Formula & Space group & lab value & Theory & Remark & Result \\
\hline
Eu2MgIrO6 & P21/c & - & r²SCAN & - & principal EFG component V_zz at the Mg site -0.30 ×10²¹ V/m²; Mg quadrupolar asymmetry parameter η_Q 0.72; absolute value of the nuclear quadrupole coupling constant of magnesium 1.43 MHz; highest Mg NQR frequency 0.395 MHz \\
Fe₃CuSb₁₂ & R-3 & - & r²SCAN & - & Fe 3d partial density of states at the Fermi level per eV per Fe atom 0.042; Cu 3d partial density of states at the Fermi level per eV per Cu atom 0.005; Sb 5s partial density of states at the Fermi level per eV per Sb atom 0.001; Sb 5p partial density of states at the Fermi level per eV per Sb atom 0.008 \\
Ca₂AuZn₃Ge₄ & P-4m2 & - & r²SCAN & - & number of 4p electrons per germanium atom in filled states 3.7; normalized first moment of the occupied Ge 4p projected density of states about E_F -3.12 eV \\
LaCoRuO₆ & P312 & - & r2SCAN+U & - & perceptual lightness L* 55; a* (CIELAB colour) 14; b* coordinate in CIELAB colour space 1; chroma (C*_ab) 14 \\
ZnInMoO4 & Imma & - & r2SCAN+U & - & hole effective mass along the b axis 4.6 m₀; effective hole mass along the crystallographic c axis 4.8 m₀; hole effective mass along a 7.0 m₀ \\
Sr₆InSi₂ & Immm & - & r²SCAN & - & ρ × λ (worst axis) 142 ×10⁻¹⁶ Ω m²; spin polarization of the current -36 % \\
CaRh₂PdC & P4/mmm & - & r²SCAN & - & K_0 172 GPa \\
BaLaMn₂S₅ & P4/mmm & - & HSE06 & - & calculated bandgap 0.00 eV \\
C10H17N5O5 & P21 & - & r2SCAN+rVV10 & - & number of 2p electrons per carbon atom in filled states 2.5; normalized first moment of the occupied C 2p projected density of states about the VBM -5.74 eV; number of 1s electrons per hydrogen atom in filled states 0.6; normalized first moment of the occupied H 1s projected density of states about the VBM -6.72 eV; number of 2p electrons per oxygen atom in filled states 4.8; normalized first moment of the occupied O 2p projected density of states about the VBM -3.54 eV \\
CuMg₃₀TiO₃₂ & P4/mmm & - & r2SCAN+U & - & volume per atom 9.4 Å³/atom \\
SrAuScTe3 & P21/m & - & r2SCAN+rVV10 & - & band-gap shift per unit pressure -39.4 meV/GPa; calculated band-gap deformation potential dE_g/d ln V 1.63 eV; calculated logarithmic volume derivative of the minimum direct bandgap 1.48 eV; hydrostatic bulk modulus 41.4 GPa \\
Sr₄GeAs₄ & P-43n & - & r2SCAN+rVV10 & - & Ge–As nearest-neighbor distance 2.44 Å; Sr–As nearest-neighbor distance 3.15 Å; Sr–Ge nearest-neighbor distance 3.16 Å \\
CuCrHfS4 & Imma & - & r2SCAN shifted to the HSE06 gap & - & refractive index n_a at 589 nm 3.46; index of refraction along b at a wavelength of 589 nm 3.92; c-axis refractive index at 589 nm 3.53 \\
Tl₂BiF₅ & Immm & - & HSE06 & - & calculated bandgap 4.68 eV \\
TaBS & R-3m & - & r2SCAN+rVV10 & - & imaginary part of the interband dielectric function at 0.5 eV 26; imaginary part of the interband dielectric function at 0.75 eV 27; imaginary part of the interband dielectric function at 1 eV 21; imaginary part of the interband dielectric function at 1.25 eV 14; imaginary part of the interband dielectric function at 1.5 eV 7.1; imaginary part of the interband dielectric function at 2 eV 8.8 \\
BaCuZnGa₂ & I-4m2 & - & r²SCAN & - & principal EFG component V_zz at the Ba site 0.66 ×10²¹ V/m²; Ba quadrupolar asymmetry parameter η_Q 0.00; absolute value of the nuclear quadrupole coupling constant of barium 3.76 MHz; highest Ba NQR frequency 1.88 MHz; principal EFG component V_zz at the Cu site 1.54 ×10²¹ V/m²; Cu quadrupolar asymmetry parameter η_Q 0.00 \\
CaV₂O₆·4H₂O & P-1 & - & HSE06 & - & calculated E_g (direct) 4.72 eV; calculated band gap in the presence of spin-orbit coupling 4.58 eV \\
Hg₃ZrS₂F₆ & P-3m1 & - & r2SCAN shifted to the HSE06 gap & - & direct absorption onset at α = 1 μm⁻¹ 5.13 eV; calculated blueshift of the absorption onset from the bandgap 0.28 eV; direct absorption onset at α = 10 μm⁻¹ 5.53 eV; direct optical absorption coefficient α at λ = 589 nm 0.00 per μm; ideal solar cell efficiency for a 0.5 μm thick absorber with direct absorption only 0.0 % \\
Y₃Ni₂B₂N₃ & I4/mmm & - & r²SCAN & metallic, and in good metals electrons carry most of the heat & Pugh's ductility index (B/G) 1.61; longitudinal elastic wave velocity (v_l) 7.47 km/s; transverse sound velocity 4.35 km/s; v_m 4.83 km/s; Debye temperature θ_D 628 K; amorphous limit of the lattice thermal conductivity 1.7 W/mK \\
C₁₂H₁₆CoN₂O₈ & Imm2 & - & r2SCAN+rVV10 shifted to the HSE06 gap & - & refractive index n_a at 589 nm 1.71; index of refraction along b at a wavelength of 589 nm 1.64; c-axis refractive index at 589 nm 1.87 \\
Y₂NiGa₃ & Cm & - & r²SCAN & - & average Bader volume of Y 15.9 Å3; average Bader volume of Ni 18.8 Å3; average Bader volume of Ga 21.2 Å3 \\
RbK2IrO2 & Pnnm & - & HSE06 & - & calculated bandgap 2.75 eV \\
Mn₂RhCu & Pmm2 & - & r²SCAN & - & perceptual lightness L* 80; a* (CIELAB colour) 0.00; b* coordinate in CIELAB colour space 1; chroma (C*_ab) 1 \\
YMn₅Al₇ & Cm & - & r²SCAN & - & largest spin magnetic moment in an atom-centered sphere 3.26 μB \\
RbCoRuF₆ & P-1 & - & r2SCAN+U & - & m*_h (∥ [01−1]) 2.2 m₀; m*_h (∥ [011]) 22 m₀ \\
C5H12O4 & I-4 & volume 7.49 Å³/atom (15 K, diffraction) & r2SCAN+rVV10 & - & volume per atom 7.2 Å³/atom \\
Cs3RbCd2Ge2 & Pm & - & r²SCAN & - & Cd–Ge nearest-neighbor distance 2.60 Å; Rb–Ge nearest-neighbor distance 3.83 Å; Cs–Ge nearest-neighbor distance 3.86 Å; Cs–Rb nearest-neighbor distance 3.87 Å; smallest cesium–cesium separation d_min 3.89 Å \\
Ni₄Cu & Immm & - & r²SCAN & - & number of 3d electrons per nickel atom in filled states 8.8; normalized first moment of the occupied Ni 3d projected density of states about E_F -2.18 eV; number of 3d electrons per copper atom in filled states 9.7; normalized first moment of the occupied Cu 3d projected density of states about E_F -3.07 eV \\
Rh2SiSb & Pmn21 & - & r²SCAN & - & mean Bader charge on rhodium atoms -0.60 e; mean Bader charge on silicon atoms 0.66 e; mean Bader charge on antimony atoms 0.54 e \\
Sc₂Ni₂Sn & Immm & - & r²SCAN & - & number of 3d electrons per scandium atom in filled states 1.9; normalized first moment of the occupied Sc 3d projected density of states about E_F -2.16 eV; number of 3d electrons per nickel atom in filled states 8.9; normalized first moment of the occupied Ni 3d projected density of states about E_F -2.11 eV; number of 5s electrons per tin atom in filled states 1.4; normalized first moment of the occupied Sn 5s projected density of states about E_F -8.44 eV \\
SrPd₃P & Cm & - & r²SCAN & - & Sr 4d partial density of states at the Fermi level per eV per Sr atom 0.19; Pd 4d partial density of states at the Fermi level per eV per Pd atom 0.21; P 3p partial density of states at the Fermi level per eV per P atom 0.37 \\
BaSr2Au4 & Immm & - & r²SCAN & - & smallest gold–gold separation d_min 2.83 Å; Sr–Au nearest-neighbor distance 3.20 Å; Ba–Au nearest-neighbor distance 3.46 Å \\